Computed values

[DFT (PBE)] trigonal Al3Cu2 (P-3m1, #164): calculated energy gap = 0.00 eV
[PBE0] SnSiC2 (P-4m2): calculated energy gap = 2.61 eV
[DFT (PBEsol)] TaC, (110) film, about 9 Å thick, with V for the outermost Ta: calculated energy gap = 0.00 eV
[DFT (PBEsol)] monoclinic ReMoS4 (Cm, #8), isolated sheet, 1-layer slab: calculated energy gap = 0.00 eV
[DFT (PBE)] zincblende GaP (F-43m, #216): calculated energy gap = 1.55 eV [measured: band gap = 2.3 eV (p-type)]
[HSEsol] 3R-MoSe2: calculated energy gap = 1.19 eV [measured: MoSe2 (R3m): optical gap = 1.54 eV (nanostructure, 1 layer, photoluminescence)]
[DFT (r2SCAN)] trigonal VZrHfN3 (P3m1, #156), (11-20)-oriented surface, 6.3 Å thick layer (remark: doubtful): calculated energy gap = 0.00 eV
[revPBE+D3(BJ)] trigonal ordered Ga0.5Al0.5As (P3m1, #156): calculated energy gap = 0.87 eV
[rSCAN] trigonal ScGe2SbSe5 (P3m1, #156), isolated sheet, 1-layer slab: calculated energy gap = 0.88 eV
[HSE06@PBE] rhombohedral Zn2PI (R3m, #160), isolated sheet, 3L: calculated energy gap = 1.91 eV
[r2SCAN+rVV10] rutile TiO2 (P42/mnm, #136), (110)-oriented surface, 16.2 Å thick layer: calculated energy gap = 2.02 eV [measured: bulk TiO2 (rutile, P42/mnm): band gap = 3.1 eV]
[hybrid DFT (HSE06)] trigonal ZnMgPI (P3m1, #156), (11-20)-oriented surface, 4.3 Å thick layer: calculated energy gap = 3.11 eV
[DFT (PBEsol)] orthorhombic Ta2O5 (Cmmm, #65), (010)-oriented surface, 19.5 Å thick layer: calculated energy gap = 0.88 eV [measured: bulk Ta2O5 (phase not stated): band gap = 4.2 eV (300 K)]
[HSE03] trigonal HfSSe (P-3m1, #164): calculated energy gap = 1.07 eV
[HSE06@PBE] trigonal WSeTe (P-3m1, #164), isolated sheet, 3L: calculated energy gap = 0.87 eV
[DFT-LDA] PtTe2, film with its surfaces parallel to the (10-10) planes, roughly 14 Å in thickness, outermost Te sites occupied by Se: calculated energy gap = 0.00 eV
[DFT (r2SCAN)] orthorhombic PtTiSiGe (Pmn21, #31), (100)-oriented surface, 5.4 Å thick layer: calculated energy gap = 0.00 eV
[r2SCAN+rVV10] molysite (FeCl3) (R-3) (remark: not the ground state): calculated energy gap = 1.31 eV
[DFT-LDA] W2S3Te (Pmn21): calculated energy gap = 0.64 eV
[LDA (VWN)] orthorhombic NiPt2Co (Pmmm, #47): calculated energy gap = 0.00 eV
[DFT (PBE)] rock-salt YSb (Fm-3m), (001) surface, 12.4 Å film: calculated energy gap = 0.00 eV
[DFT (PBEsol)] hexagonal AgLa3SiS7 (P63, #173): calculated energy gap = 1.80 eV
[HSE06@PBE] stishovite (SiO2) (P42/mnm), (110) surface, 8.9 Å film: calculated energy gap = 5.58 eV [measured: bulk SiO2 (P42/mnm): optical gap = 8.75 eV (single crystal, 290 K, optical absorption threshold)]
[HSE06@PBE] monoclinic RbGeCl3 (P21/m, #11): calculated energy gap = 4.51 eV [measured: optical gap = 3.9 eV (powder, UV-visible absorption edge)]
[DFT-LDA] trigonal ordered In0.25Ga0.5Sc0.25N (P3m1, #156): calculated energy gap = 1.23 eV
[hybrid DFT (HSE06)] MgO, film with its surfaces parallel to the (001) planes, ~8 Å thick: calculated energy gap = 4.96 eV
[DFT (PBE)] tetragonal HfSc2SrGe2 (I4mm, #107), (100)-oriented surface, 8.5 Å thick layer: calculated energy gap = 0.00 eV
[HSE06@PBE] phenacite-type Ge3N4: calculated energy gap = 3.26 eV
[r2SCAN+D3(BJ)] Ga6Te2SSe3, isolated sheet: calculated energy gap = 2.40 eV
[DFT (PBE)] trigonal Cd3SeTe2 (P3m1, #156), (11-20)-oriented surface, 6.7 Å thick layer: calculated energy gap = 1.68 eV
[HSE06@PBE] BeZn2S3 (P3m1), (11-20) surface, 7.3 Å film: calculated energy gap = 4.15 eV
[HSE06@PBE] trigonal ordered Mg0.5Zn0.5O (P3m1, #156), (11-20)-oriented surface, 6.6 Å thick layer: calculated energy gap = 3.91 eV [measured: Mg0.5Zn0.5O (alloy): band gap = 4.5 eV (film, metastable solid solution)]